Calculated properties

ZnNbVO6 (Cm) (-2% uniaxial strain along [100]) was studied in M08-HX, where its calculated E_gap equals 7.37 eV. CrMnV4 (No. 123) (biaxially strained by -1.2% in the (100) plane) was studied in DFT-PBEsol, where its calculated E_gap equals 0.00 eV. C4HN5 (No. 14) (+1% uniaxial strain parallel to [100]) was studied in HSE06+D3(BJ), where its calculated E_gap equals 5.19 eV. Within HSE03, Ga4NiPt2Y (No. 166) is found to have a calculated E_gap of 0.00 eV. FeO3Sc (No. 99) was studied in MGGAC, where its calculated E_gap equals 2.08 eV. Within DFT-PBEsol, GaMg3Y4 (No. 123) (biaxially strained by +1.5% in the (001) plane) is found to have a calculated E_gap of 0.00 eV. Within HSE06+D3, C7H7BrN2S (P-1) (at 2 GPa) is found to have a calculated E_gap of 4.25 eV. L12 Rh3V (biaxially strained by -0.8% in the (001) plane) was studied in DFT (LDA), where its calculated E_gap equals 0.00 eV. Within DFT-r2SCAN, Rh4W (No. 87) is found to have a calculated E_gap of 0.00 eV. Within HSE06+D3, In2H2FBr3 (P3m1) is found to have a calculated E_gap of 1.69 eV. Within DFT-HSE06, GaMo4Se4Te4 (No. 216) (biaxially strained by -1.5% in the (001) plane) is found to have a calculated E_gap of 0.00 eV. Ag3AuZn (No. 15) was studied in optPBE-vdW, where its calculated E_gap equals 0.00 eV. Within PBEsol+DMFT, Co2Ag3Al3 (P4/mmm) (at 5 GPa) is found to have a calculated E_gap of 0.00 eV. MgNiSc2 (No. 123) was studied in PBEsol+DMFT, where its calculated E_gap equals 0.00 eV. Within BEEF-vdW, AlMo4Nb8Ta3 (No. 221) is found to have a calculated E_gap of 0.00 eV. MnS5F (C2) was studied in PBEsol+DMFT, where its calculated E_gap equals 0.00 eV. Within DFT-HSE06, GaIn3PdSr (No. 8) (-1.5% uniaxial strain parallel to [010]) is found to have a calculated E_gap of 0.00 eV. Within PBE0, LaN2OTa (No. 69) (biaxially strained by +0.75% in the (001) plane) is found to have a calculated E_gap of 2.25 eV. When unstrained LaN2OTa (alloy, C2/m) is measured, the band gap is 1.9 eV (optical measurement). Within DFT-HSE06, Bi9Cd4Sr9 (No. 55) is found to have a calculated E_gap of 0.00 eV. AsBiCs3Li2Rb (No. 156) was studied in sX-LDA (remark: doubtful: the gap is so narrow that the bands may be crossed or inverted), where its calculated E_gap equals 0.12 eV. Hf3Rh (No. 63) (in the Ti3Rh lattice) was studied in DFT-HSE06, where its calculated E_gap equals 0.00 eV. HgSe2Te4Zn5 (No. 156) was studied in PBEsol0, where its calculated E_gap equals 1.33 eV. CrRu4 (No. 87) was studied in DFT-r2SCAN, where its calculated E_gap equals 0.00 eV. Al6MoRu2 (No. 69) (biaxially strained by -0.5% in the (001) plane) was studied in DFT-PBEsol, where its calculated E_gap equals 0.00 eV.